Computed values

2H-tungsten telluride by DFT-r2SCAN -> theoretical smallest valence-to-conduction band gap at the same k-point 1.118 eV
lead iridium oxide (Pb2Ir2O5) (#123) by LAK -> magnetic moment per atom 0.23 μ_B/atom
L11 NiCu, -1.5% uniaxial deformation along [0001] by DFT-PBEsol -> lattice constant a 2.483 angstrom, lattice parameter c 12.02 angstrom, density 9.492 g/cc, mean nearest-neighbour distance 2.463 angstrom, d_min(Ni–first shell) 2.463 angstrom, maximum first-shell bond length around nickel 2.483 angstrom
ordered Ta0.4Nb0.6N (#12) by DFT-r2SCAN -> lattice constant a 10.35 angstrom, unit cell dimension b 3.083 angstrom, lattice parameter c 7.884 angstrom, density 10.96 g/cc, mean nearest-neighbour distance 2.157 angstrom, β angle of the conventional unit cell 121.2 deg
Ni (nickel) (#225) by DFT-PBEsol -> bulk elastic modulus 228 GPa [experiment: bulk modulus = 177.3 GPa (fcc)]
K4SnS4 (P-43m) by PW91 -> V/N 31.4 A^3/atom
GaBAsSb (P3m1) by MS2 -> V/N 19.3 A^3/atom
NbSeS, sheet by DFT-PBE -> theoretical bandgap 0.00 eV
ordered Cd0.75Hg0.25S0.25Te0.75 (#156) by DFT-PBEsol -> V/N 31.9 A^3/atom
ordered Hf0.25Zr0.5Ti0.25O2 (#3), P = 3 GPa by DFT-PBE (remark: doubtful) -> hole eff. mass (directional harmonic avg.) 2.778 m_e
TiSiO4 (titanium orthosilicate) (#3), +1.5% uniaxial deformation along [010] by PBE0 -> theoretical smallest valence-to-conduction band gap at the same k-point 6.476 eV
intermetallic Al2Cu (#164), +3% (11-20) biaxial strain by DFT-PBE -> V/N 15.3 A^3/atom [experiment: unstrained Al2Cu (I4/mcm): volume = 14.96 Å³/atom (diffraction)]